Computed values

| crystal | symmetry | functional | volume [Å³ per atom] | measured |
|---|---|---|---|---|
| MgGa | I41/a | r2SCAN meta-GGA | 18.9 | volume 19.16 Å³/atom (diffraction) |
| Zr<sub>2</sub>AlSi<sub>2</sub> | Immm, orthorhombic | r2SCAN meta-GGA | 17.2 | - |
| Nb<sub>5</sub>Te<sub>4</sub> | I4/m, tetragonal | r2SCAN meta-GGA | 23.9 | volume 21.63 Å³/atom (diffraction) |
| AlGeTe<sub>3</sub> | R-3, rhombohedral | r2SCAN+rVV10 | 29.5 | - |
| Sc4GaS3 | C2/m | r2SCAN meta-GGA | 18.5 | - |
| cubic lanthanum gallate | - | HSE06 hybrid DFT | 11.6 | LaGaO3 (Pnma): volume 11.78 Å³/atom (diffraction) |
| CrVO4-type indium(III) phosphate | Cmcm, orthorhombic | B3LYP | 12.6 | volume 11.75 Å³/atom (diffraction) |
| LuFe<sub>2</sub>Si<sub>2</sub> | I4/mmm, tetragonal | r2SCAN meta-GGA | 15.0 | - |
| Ca3ZnO | Pm-3m | r2SCAN+rVV10 | 21.9 | - |
| K<sub>2</sub>As<sub>2</sub>P | Fmmm, orthorhombic | r2SCAN+rVV10 | 29.9 | - |
| CuHgMn<sub>2</sub>O<sub>6</sub> | P-1, triclinic | r2SCAN+U | 10.8 | - |
| Nb<sub>4</sub>H<sub>3</sub>Se<sub>2</sub>S<sub>6</sub> | P6<sub>3</sub>/mmc, hexagonal | optB88-vdW | 16.6 | - |
| InGa2AlO6 | Pna21 | r2SCAN meta-GGA | 10.7 | - |
| LiMgZr | P4/nmm, tetragonal | r2SCAN meta-GGA | 21.8 | - |
| Li<sub>3</sub>Ta<sub>12</sub>O<sub>31</sub> | Pm, monoclinic | r2SCAN meta-GGA | 12.8 | - |
| sodium metaborate (NaBO<sub>2</sub>) | R-3c, rhombohedral | r2SCAN meta-GGA | 10.7 | volume 11.08 Å³/atom (diffraction) |
| Ti<sub>3</sub>Cu<sub>4</sub>Ga<sub>4</sub> | Immm, orthorhombic | r2SCAN meta-GGA | 14.5 | - |
| Ca<sub>2</sub>LaSi<sub>4</sub> | Immm, orthorhombic | r2SCAN meta-GGA | 22.7 | - |
| Tb<sub>2</sub>MgSe<sub>4</sub> | Fd-3m, cubic | r2SCAN meta-GGA | 28.3 | - |
| LiBiSnTe<sub>3</sub> | P3m1, trigonal | r2SCAN+rVV10 | 30.3 | - |
| ErNi2Si2 | I4/mmm | r2SCAN meta-GGA | 14.5 | volume 14.84 Å³/atom (295 K, diffraction) |
| ZrBr | R-3m | r2SCAN+D4 | 25.5 | volume 24.86 Å³/atom (diffraction) |
| half-Heusler yttrium platinum bismuthide | - | r2SCAN+rVV10 | 24.8 | - |
| Sc3Bi2Te | P63/mmc | r2SCAN+rVV10 | 26.3 | - |
| AgIn<sub>3</sub>As<sub>2</sub>Te<sub>2</sub> | P-4m2, tetragonal | HSE06 hybrid DFT | 31.2 | - |
| tetradymite-type Hf<sub>2</sub>PTe<sub>2</sub> | - | r2SCAN+rVV10 | 24.7 | - |
| lithium hexafluoromanganate(IV) (Li<sub>2</sub>MnF<sub>6</sub>) | P4<sub>2</sub>/mnm, tetragonal | r2SCAN+U | 10.1 | Li2MnF6 (P-3m1): volume 10.44 Å³/atom (diffraction) |
| Cu<sub>2</sub>CdSnTeS<sub>3</sub> | Cm, monoclinic | HSE06 hybrid DFT | 23.6 | - |
| ScHf5Si4 | Amm2 | r2SCAN meta-GGA | 18.1 | - |
| BaLa<sub>5</sub>Bi<sub>6</sub> | C2/m, monoclinic | r2SCAN+rVV10 | 37.6 | - |
| HfZr4C4 | I4/m | r2SCAN meta-GGA | 14.5 | - |
| Pb<sub>3</sub>SnO<sub>8</sub> | Immm, orthorhombic | r2SCAN meta-GGA | 13.6 | - |